Crystal, Space group, Case, Method, Average volume per atom [Å³ per atom], experiment
CdHgSe2, P3m1, -, PBEsol, 28.5, -
CaZn3O4, Pm-3m, -, AM05, 10.7, -
rock-salt tantalum carbide, -, +4.5% uniaxial deformation along [110], OFR2, 11.3, unstrained TaC (Fm-3m): volume 11.04 Å³/atom (diffraction)
InGa5As6, P3m1, -, r2SCAN, 23.7, -
AgHg2GaTe4, I-42m, -, r2SCAN0, 32.5, -
CdSe, Fm-3m, +2.4% biaxial strain in the (110) plane, r2SCAN, 23.6, unstrained CdSe (P63mc): volume 28.05 Å³/atom (diffraction)
V3W2Al, P4/mmm, -, r2SCAN, 14.4, -
Hf3Nb5Ru4, I4/mmm, -2% uniaxial deformation along [001], PBEsol, 16.8, -
Na7BiO6, R3, -, r2SCAN+D3(BJ)-ATM, 13.4, -
Nb4AsP3, Cm, -, PET-OMat-S (machine-learned potential), 16.6, -
HfZrTaNb5S12, P1, -, HSE06, 21.2, -
K3LuTa2O8, P-3m1, -, r2SCAN+D3(BJ)-ATM, 16.9, -